Q: What does r2SCAN+rVV10 give for C15 Rh2La?
A: The volume per atom is 18.4 Å3/atom.
In experiments on Rh2La (Fd-3m), the volume is 18.49 Å³/atom (diffraction).

Q: What does r2SCAN give for ordered TaMo0.5W0.5C [P3m1]?
A: The volume per atom is 13.1 Å3/atom.

Q: What does PBEsol give for Pb2Cr [P6_222] (remark: not the ground state)?
A: The volume per atom is 24.6 Å3/atom.

Task: estimate the PET-OMat-S (machine-learned potential) result for SnSc2Mg [P4/mmm].
Answer: volume per atom 22.4 Å3/atom